First-principles data

Crystal; Space group; Method; Remark; Calculated band gap Eg [eV]; observed
CeRhSb; P63/mmc; r2SCAN+rVV10; -; 0.0; -
NaBaH3; Pnma; hybrid DFT (HSE06); -; 3.5; -
cubic spinel Zn2GeO4; Fd-3m; hybrid DFT (HSE06); -; 3.5; Zn2GeO4 (R-3): band gap = 4.4 eV (powder, diffuse reflectance)
Li3AlSe3; Pm; DFT (r2SCAN); -; 3.1; -
ThTcRuP2; I-4m2; DFT (r2SCAN); -; 0.0; -
KCl3; Pbcn; r2SCAN+rVV10; -; 2.6; -
Ti2Pt3Al8; P4/mmm; DFT (r2SCAN); -; 0.0; -
MgI; P-3m1; DD-RSH-CAM with spin-orbit coupling; -; 2.0; -
PaSn2O4Cl; P4/mmm; DFT (r2SCAN); -; 1.3; -
Ca2Pd6B; P4/mmm; DFT (r2SCAN); -; 0.0; -
ZnIn2Se4; I-4; hybrid DFT (HSE06); -; 1.9; band gap = 1.82 eV (defect chalcopyrite, 298 K)
DyCuSi3; I4mm; DFT (r2SCAN); 4f levels left out; 0.0; -
Cs2LiScBr6; P-3m1; hybrid DFT (HSE06); -; 4.5; -
Cu2MgGeTe4; I-4; hybrid DFT (HSE06); -; 0.7; -
LaAg2; Imma; r2SCAN+rVV10; -; 0.0; -
Cs2PdF6; Fm-3m; hybrid DFT (HSE06); -; 4.5; -
Zr2TcCo; Fm-3m; DFT (r2SCAN); -; 0.0; -
Ca(N3)2; Fddd; DFT (r2SCAN); -; 3.9; -
Hg3Se2Cl2; I213; DFT (r2SCAN); -; 2.3; band gap = 3.2 eV
CsBCl4; Pnma; r2SCAN+rVV10; -; 6.2; -
Pd2As; P-62m; DFT (r2SCAN); -; 0.0; band gap = 0 eV (Fe2P type (C22), a metal, no gap)
Hg4Se3S5O28; P1; HSE06+D3; -; 4.0; -
LaBiGeO6; P312; hybrid DFT (HSE06); -; 3.6; -
α-TiNBr; Pmmn; hybrid DFT (HSE06); -; 1.6; -